First-principles data

BiAuTe2 (space group R-3m)
functional: PBEsol
elastic stiffness constant C33: 113.0 GPa
elastic stiffness constant C44: 2.42 GPa
ν (Hill average): 0.427

MgLaNi2Bi2 (space group P-3m1)
functional: PBEsol
elastic stiffness constant C33: 102.6 GPa
elastic stiffness constant C44: 29.23 GPa
ν (Hill average): 0.338
v_L (polycrystal): 3.663 km s⁻¹
isotropic aggregate V_S: 1.814 km s⁻¹
elastic Debye temperature θ_D: 219.9 K

Ti2TaWN2 (space group P4mm)
functional: PBEsol
elastic stiffness constant C33: 285.6 GPa
elastic stiffness constant C44: 99.10 GPa
orientationally averaged unscreened plasma frequency: 4.774 eV
bare in-plane plasma frequency ω_p,ab: 5.673 eV
ω_p ∥ c: 2.007 eV
directionally averaged resistivity–mean free path product: 8.547 10⁻¹⁶ Ω m²

In4AlPAs4 (space group I-4m2)
functional: PBEsol
elastic stiffness constant C33: 85.17 GPa
elastic stiffness constant C44: 39.05 GPa
ν (Hill average): 0.289
hardness (Vickers, empirical estimate): 4.485 GPa
v_L (polycrystal): 4.417 km s⁻¹
isotropic aggregate V_S: 2.406 km s⁻¹

Ga3AlAsSb3 (space group P3m1)
functional: HSE06
elastic stiffness constant C33: 128.8 GPa
elastic stiffness constant C44: 29.20 GPa
ν (Hill average): 0.243
hardness (Vickers, empirical estimate): 5.333 GPa
v_L (polycrystal): 4.520 km s⁻¹
isotropic aggregate V_S: 2.632 km s⁻¹

Co2Zn2Si (space group P-3m1)
functional: HSE06
elastic stiffness constant C33: 251.9 GPa
elastic stiffness constant C44: 59.86 GPa
ν (Hill average): 0.324
v_L (polycrystal): 5.718 km s⁻¹
isotropic aggregate V_S: 2.917 km s⁻¹
elastic Debye temperature θ_D: 416.9 K

LaHfPt2Ge2 (space group P-3m1)
functional: PBEsol
elastic stiffness constant C33: 156.1 GPa
elastic stiffness constant C44: 48.59 GPa
orientationally averaged unscreened plasma frequency: 3.637 eV
bare in-plane plasma frequency ω_p,ab: 3.320 eV
ω_p ∥ c: 4.199 eV
directionally averaged resistivity–mean free path product: 19.89 10⁻¹⁶ Ω m²

ScNi2Si2 (space group I4/mmm)
functional: PBEsol
elastic stiffness constant C33: 257.8 GPa
elastic stiffness constant C44: 81.00 GPa
ν (Hill average): 0.314
v_L (polycrystal): 6.767 km s⁻¹
isotropic aggregate V_S: 3.523 km s⁻¹
elastic Debye temperature θ_D: 492.2 K

LaYNi4In2 (space group P-6m2)
functional: PBEsol
elastic stiffness constant C33: 89.29 GPa
elastic stiffness constant C44: 38.17 GPa
ν (Hill average): 0.322
v_L (polycrystal): 4.036 km s⁻¹
isotropic aggregate V_S: 2.069 km s⁻¹
elastic Debye temperature θ_D: 262.8 K

BaSr3AsBiO (space group I4mm)
functional: HISS
elastic stiffness constant C33: 61.79 GPa
elastic stiffness constant C44: 25.95 GPa
largest normal-mode wavenumber at the simulation cell's Brillouin-zone center: 304.1 cm-1
mixing enthalpy with respect to I4mm Sr4AsBiO and I4mm Ba4AsBiO: -11.97 meV atom⁻¹
ν (Hill average): 0.218
v_L (polycrystal): 3.853 km s⁻¹

Hf4Al (space group I4/m)
functional: HISS
elastic stiffness constant C33: 155.9 GPa
elastic stiffness constant C44: 95.97 GPa
ν (Hill average): 0.279
v_L (polycrystal): 3.993 km s⁻¹
isotropic aggregate V_S: 2.210 km s⁻¹
elastic Debye temperature θ_D: 264.4 K

SiSb2S4 (space group R-3m)
functional: rev-vdW-DF2
elastic stiffness constant C33: 45.37 GPa
elastic stiffness constant C44: 24.27 GPa
ν (Hill average): 0.218

LaLuP2 (space group P4/mmm)
functional: HSE12s
elastic stiffness constant C33: 193.3 GPa
elastic stiffness constant C44: 47.13 GPa
ν (Hill average): 0.216
v_L (polycrystal): 5.061 km s⁻¹
isotropic aggregate V_S: 3.047 km s⁻¹
elastic Debye temperature θ_D: 344.2 K

Ca2RuZn3 (space group R-3m)
functional: PBEsol
elastic stiffness constant C33: 143.6 GPa
elastic stiffness constant C44: 39.68 GPa
orientationally averaged unscreened plasma frequency: 3.197 eV
bare in-plane plasma frequency ω_p,ab: 3.027 eV
ω_p ∥ c: 3.513 eV
directionally averaged resistivity–mean free path product: 20.05 10⁻¹⁶ Ω m²

wurtzite CdSe (space group P63mc), at a pressure of 6 GPa
functional: PBEsol
elastic stiffness constant C33: 106.5 GPa
elastic stiffness constant C44: 8.69 GPa
ν (Hill average): 0.445
v_L (polycrystal): 3.843 km s⁻¹
isotropic aggregate V_S: 1.207 km s⁻¹
elastic Debye temperature θ_D: 138.6 K
experiment: CdSe (P63mc) at ambient pressure: C44 = 13.17 GPa (single crystal, 298 K), Poisson's ratio = 0.38 (polycrystal, 295 K, from pulse-echo speeds of sound), longitudinal speed of sound = 3.63 km/s, transverse speed of sound = 1.622 km/s (polycrystal, 295 K, ultrasonic pulse-echo), Debye temperature = 181 K; CdSe (hexagonal, P63mc) at ambient pressure: C33 = 83.55 GPa (single crystal, 298 K)

Mg2NbCu3 (space group P4/mmm)
functional: PBEsol
elastic stiffness constant C33: 131.4 GPa
elastic stiffness constant C44: 83.89 GPa
orientationally averaged unscreened plasma frequency: 5.766 eV
bare in-plane plasma frequency ω_p,ab: 6.631 eV
ω_p ∥ c: 3.431 eV
directionally averaged resistivity–mean free path product: 10.58 10⁻¹⁶ Ω m²